Computed values

With HSE06, we obtain for the (100) surface of YVO4 (space group I41/amd) (10.7 Å film) an EA of 4.05 eV.

Calculations on a sheet of trigonal ordered In0.5Ga0.5S (space group P3m1, No. 156) (layer number N = 1) with PBE+D2 (remark: doubtful) yield an EA of 4.23 eV.

With PBEsol, we obtain for a (10-11)-oriented rhombohedral indium(III) sulfide surface (space group R-3c, No. 167) (8.2 Å thick layer) an EA of 5.36 eV.

With PBEsol+D3, we obtain for the (11-20) surface of Ga2Al3AsSb4 (space group R3m) (4.3 Å film) an EA of 3.60 eV.

Calculations on the (10-10) surface of ScGaN2 (space group R-3m) (5.4 Å film) with PBEsol yield an EA of 2.67 eV.

Calculations on a sheet of lead tin oxide PbSn3O4 with HSE06 (remark: doubtful) yield an EA of 1.63 eV.

Calculations on a (010)-oriented monoclinic ordered In0.75Al0.25As surface (space group Cm, No. 8) (8.4 Å thick layer) with revTPSS yield an EA of 3.93 eV.

In the lab, GeS (Pnma) shows an electron affinity of 4.11 eV (photoemission ionisation energy minus band gap). With HSE06@PBE, we obtain for a sheet of orthorhombic germanium monosulfide (4-layer) an EA of 3.31 eV.